- BaSr<sub>3</sub>F<sub>8</sub> [Pm-3m, #221], point defect Cs<sub>Sr</sub>, sublattice concentration 1/6: PBEsol lattice constant a 5.959 Å, mean distance from the doped site to its 8 nearest neighbours 2.808 Å, change in volume per atom 5.076 %
- PbFCl [P6<sub>3</sub>/mmc, #194], (11-20) surface plane, film 4.3 angstroms in thickness: LDA ionization energy 6.97 eV
- BaCuRuAs<sub>2</sub> [I-4m2, #119], point defect La<sub>Ba</sub>, sublattice concentration 1/5: PBE substitution energy -0.10 eV
- Pt<sub>5</sub>NiSi<sub>3</sub> [Amm2, #38]: PBEsol bulk modulus 232 GPa
- half-Heusler ScNiSb [F-43m], neutral Ni-on-Sb antisite, 24-atom cell: r²SCAN+rVV10 (remark: doubtful) net spin moment of the cell 1 μB, largest spin moment on one atom 0.845 μB
- W<sub>2</sub>MoSi<sub>6</sub> [C222, #21], (001) surface plane, film 19.8 angstroms in thickness: r2SCAN work function 4.13 eV
- E-phase TiNiSi, (010) surface plane, film 5.4 angstroms in thickness: PBE (remark: doubtful: it includes the strain energy of another functional's geometry) surface energy 2.64 J/m2
- TaNbN2 [Pmm2], C substituting for N (next to 4 Nb and 2 Ta), 6.25% C: LDA (remark: doubtful) density of states within about 0.4 eV of the Fermi level 0.175 states/eV per atom
- Ni<sub>2</sub>GaSb [Pmn2<sub>1</sub>, #31], (100) surface plane, film 7.3 angstroms in thickness: PBE work function 4.50 eV
- BaCd<sub>2</sub>P<sub>2</sub> [P-3m1, #164]: PBE+D4 calculated band gap 0.67 eV; vs expt.: band gap = 1.46 eV (powder, photoluminescence)
- Zn2SeS [P2]: Stillinger-Weber (force field) (remark: doubtful: it relaxed to a cell whose proportions differ from the given one's by over 8%) highest zone-centre vibration of the computed cell 441.9 cm⁻¹
- Mg<sub>3</sub>ZnSe<sub>2</sub>S<sub>2</sub> [Cmmm, #65]: PET-OMAD-S (machine-learned potential) volume 18.5 Å³/atom
- SnGe<sub>4</sub>SeTe<sub>4</sub> [Cm, #8], neutral point defect V<sub>Te</sub> (site 2 of 4), relative to the pure elements, supercell of 30 atoms: PET-MAD-S 1.6 (machine-learned potential) (remark: doubtful: it includes the strain energy of another functional's geometry) formation energy 2.77 eV
- GaAlAs<sub>2</sub> [Pmn2<sub>1</sub>, #31], (100) surface plane, film 6.1 angstroms in thickness: PBE calculated smallest direct gap 0.384 eV
- HfZrSiGeO<sub>8</sub> [I-4m2, #119]: HSE06@PBE calculated band gap 6.92 eV
- Sc<sub>4</sub>CdPb [P-6m2, #187], (11-20) surface plane, film 7.5 angstroms in thickness: PBEsol work function 3.78 eV
- TiMo [Cmmm, #65]: PBE+rVV10L calculated band gap 0.00 eV
- Ga4SnSiO10 [Amm2], N substituting for O (site 2 of 6), 3.33% N: HSE06@PBE (remark: doubtful) calculated widest gap near the Fermi level 2.523 eV
- niobium hemicarbide (Nb<sub>2</sub>C) [P-3m1, #164], neutral point defect V<sub>Nb</sub>, -1% biaxial strain in the (0001) plane, 27-atom supercell: PBEsol density of states within about 0.4 eV of the Fermi level 0.563 states/eV per atom
- Zr<sub>2</sub>TiSiO<sub>8</sub> [I-4m2, #119]: MACE-MPA-0 (machine-learned potential) bulk modulus 194 GPa
- 1T-stannic sulfide, two-dimensional crystal, 1-layer-thick film: PET-OMat-S+D3(BJ) (machine-learned potential) cleavage energy 0.31 J/m2
- TaNbP<sub>2</sub> [Imm2, #44], (100) surface plane, film 9.9 angstroms in thickness: PBEsol work function 4.66 eV
- Fe<sub>4</sub>CoNi<sub>3</sub> [Cmmm, #65], point defect Pt<sub>Ni</sub> (site 3 of 3), 16.7% Pt-doped: PBEsol (remark: doubtful) spin polarisation near the Fermi level -22.98 %
- wurtzite ZnO [P63mc], (10-10) surface, 5.7 Å film: PBEsol ionization energy 5.92 eV; vs expt.: ionisation energy = 7.82 eV ((10-10) face)